Formula & Symmetry & Case & Method & Remark & Result & lab value \\
\hline
monoclinic Co$_{2}$CuSn$_{4}$ & C2/m & - & vdW-DF2 & - & density of states within about 0.4 eV of the Fermi level 0.613 states/eV per atom & - \\
rhombohedral Ag$_{5}$Sn & R32 & - & r2SCAN & - & bulk modulus 94 GPa & - \\
chalcopyrite AgAlSe$_{2}$ & - & - & HSE06 & - & volume 24.7 Å³/atom & volume 23.83 Å³/atom (diffraction) \\
trigonal HfPd$_{3}$Al$_{2}$ (10$\bar{1}$0) & P$\bar{3}$m1 & 3.8 Å thick film & r2SCAN & - & density of states within about 0.2 eV of the Fermi level 0.684 states/eV per atom & - \\
beta-As$_{2}$Te$_{3}$ & - & Nb substitutional on Te (6-fold site), 1/21 substitution & rMS-RPBEl & doubtful: it includes the strain energy of another functional's geometry & substitution energy 1.23 eV & - \\
hexagonal InGaO$_{3}$ & - & - & HSE06 & - & energy of formation -1.80 eV/atom & - \\
tetragonal BaAg$_{2}$Zn$_{2}$ & I4/mmm & - & r2SCAN+SOC & - & volume 23.1 Å³/atom & - \\
tetragonal Ca$_{3}$La$_{4}$ (101) & I4/mmm & 3.7 Å thick film & BLYP & doubtful: the cells may differ in a second way, such as a distortion that only some of them made, so their differences needn't come from the stated change & surface energy 0.61 J/m2 & - \\
monoclinic Sc$_{2}$HfSiO$_{7}$ & Cm & Se substitutional on O (site 3 of 5), x_Se = 3.57% & HSE06 & - & theoretical widest gap near the Fermi level 4.968 eV; theoretical gap between filled and empty levels 4.968 eV & - \\
monoclinic Pb$_{5}$S$_{2}$SeTe$_{2}$ (010) & C2/m & 4.4 Å thick film & HSE06 & - & theoretical smallest direct gap 1.957 eV & - \\
trigonal LiLuTe$_{2}$ (11$\bar{2}$0) & P$\bar{3}$m1 & 4.2 Å thick film & TASK & - & electron affinity 3.11 eV & - \\
triclinic La$_{8}$FeGa$_{2}$ & P$\bar{1}$ & Ba substitutional on La (next to 4 Ga and 10 La), 1/24 substitution & PET-OMAD-S (machine-learned potential) & - & substitution energy 0.46 eV & - \\
tetragonal SmBi$_{2}$O$_{4}$Br & P4/mmm & neutral Br-on-Bi antisite defect, 32-atom supercell, referenced to the pure elements & PBEsol & - & defect formation energy 4.03 eV & - \\
RuNi2Al3 & P-3m1 & neutral Al-on-Ru antisite, 36-atom cell & PBEsol & - & density of states within about 0.4 eV of the Fermi level 0.465 states/eV per atom & - \\
monoclinic C$_{3}$Sn$_{3}$Si$_{2}$ & Cm & - & HSE06 & - & hole mass (harmonic mean over directions) 0.296 m_e & - \\
cubic Ti$_{3}$Ga$_{2}$O & P4$_{1}$32 & Hg substitutional on Ga, 1/8 substitution & PBEsol & - & substitution energy 0.99 eV & - \\